First-principles data

Crystal  Space group  Case  Method  Remark  Result  experimental value
rock salt RbBr  -  -  PBEsol  -  mean electronic dielectric constant ε∞ 2.586; long-wavelength index of refraction (isotropic average) 1.608; Δn (ne − no) 0.000  electronic permittivity 2.34 (NaCl type), refractive index 1.553 (powder, at 589 nm, grain immersion in white light)
MgCdZnS3  P3m1  -  PBEsol  -  average electron effective mass 0.17 mₑ  -
Y2Si3O9  P6_3/mcm  on the lattice of La2Si3O9  LDA  -  average electron effective mass 0.58 mₑ  -
InAlMgO4  R3m  +3% shear strain between [11-20] and [0001]  PBE  doubtful  harmonic mean of the directional hole effective masses 2.344 mₑ  -
ordered Sn0.5Ge0.5O2  Cmmm  +1.5% uniaxial strain along [100]  PET-MAD-S 1.6 (machine-learned potential)  -  lowest optical phonon frequency at Γ (imaginary shown as negative) 136.8 cm^-1  -
NaCl-type InAs  -  -  SCAN  -  electronic density of states near the Fermi level (within about 0.2 eV) 0.532 states/eV per atom; average Fermi velocity 8.555 10⁵ m/s  -
β-WSi2  -  -  r2SCAN  -  a 4.582 Å; lattice parameter c 6.611 Å; calculated density 9.948 g/cm^3; mean nearest-neighbor separation 2.564 Å; shortest W–neighbor distance in the first coordination shell 2.577 Å; maximum first-shell bond length around tungsten 2.670 Å  a = 4.614, c = 6.414 Å (hexagonal), density 10.12 g/cm³ (CrSi2 type (C40), X-ray density)
Mo2CoNiSi2  R-3m  -0.75% uniaxial strain along [11-20]  PBEsol  -  electronic density of states near the Fermi level (within about 0.2 eV) 0.680 states/eV per atom; E(ε) − E(0) 0.415 meV/atom; applied uniaxial stress (σ > 0 for tension) -0.995 GPa  -
ordered Sn0.25Si0.75  P-4m2  on the lattice of Si3Ge  PBE  -  mean nearest-neighbor separation 2.360 Å; average of the 4 shortest interatomic distances from the Sn site 2.488 Å  -
Ba2TiPbO6  Amm2  -  r2SCAN  -  average electron effective mass 0.50 mₑ  -
ordered ZnSe0.5Te0.5  P3m1  -  r2SCAN  -  average electron effective mass 0.13 mₑ  -
cubic CdS  F-43m  -  PBE  -  harmonic mean of the directional hole effective masses 0.296 mₑ  CdS (phase not stated): hole mass 0.8 m_e (weighted average)
RuIr2NbO8  Imm2  +1.5% shear strain between [100] and [010]  SevenNet-l3i5 (machine-learned potential)  -  E(ε) − E(0) 0.146 meV/atom; σ_shear 0.293 GPa  -
ScInO3  Pm-3m  -  PBE  -  mean atomic volume 13.4 A^3/atom  -
YInGa2O6  P-3m1  -  r2SCAN  -  mean atomic volume 11.9 A^3/atom  -
Ga3Te2S  P-3m1  P-3m1 order with 17% unlike pairs  WC  -  calculated VBM–CBM gap 0.00 eV  -
pyrite PtP2  -  -  LDA  -  harmonic mean of the directional hole effective masses 0.221 mₑ  -
Ba2AlSbO6  P4/mmm  -  PBE  doubtful: the gap is so narrow that the bands may be crossed or inverted  calculated minimum direct band gap 0.563 eV  -
Au4Cu  R-3m  -  PET-MAD-S 1.6 (machine-learned potential)  -  mean atomic volume 16.7 A^3/atom  -
MoSeTe  P-6m2  -  LDA  -  mean atomic volume 21.9 A^3/atom  -
Li4CaB2O6  Pnnm  +3% biaxial strain in the (100) plane  PBE  doubtful  harmonic mean of the directional hole effective masses 3.917 mₑ  -
scheelite SrWO4  I41/a  -  optB88-vdW  doubtful  average electron effective mass 2.98 mₑ  -
MnCoF4  Cmm2  -  revPBE  -  highest spin magnetic moment among all atomic sites 4.458 μ_B  -
rutile MnF2  P4_2/mnm  -  PBE  -  calculated VBM–CBM gap 2.11 eV  band gap 9.0 eV (rutile)
ordered InP0.5As0.5  P-4m2  -  LDA  -  mean atomic volume 25.8 A^3/atom  -
ordered Cd0.25Mg0.75O  P3m1  -  PBE  -  calculated VBM–CBM gap 1.21 eV  -
Mg2HgS3  P3m1  on the lattice of Cd2HgS3  PBEsol  -  mean nearest-neighbor separation 2.517 Å; average of the 4 shortest interatomic distances from the Mg site 2.510 Å  -
Ba2TiSnO6  Pmm2  -  PET-OMAD-S (machine-learned potential)  -  mean atomic volume 13.4 A^3/atom  -
Fe3Co4PtPd4  Pmm2  -2.25% biaxial strain in the (010) plane, other dimensions held  PBEsol  doubtful  E(ε) − E(0) 20.56 meV/atom  -
TaMoCo6  P4/mmm  at 2.5 GPa  PET-OMat-S (machine-learned potential)  -  mean atomic volume 11.6 A^3/atom  -
FePt  Pm-3m  -  PBEsol  not the ground state  total magnetic moment per atom 1.71 μB per atom  FePt (P4/mmm): saturation moment per atom 1.7 μB (magnetization)
PbGeAs2  R3m  -  PBEsol  -  calculated density 6.465 g/cm^3; mean nearest-neighbor separation 2.600 Å; a 4.564 Å; average of the 4 shortest interatomic distances from the Ge site 2.601 Å  -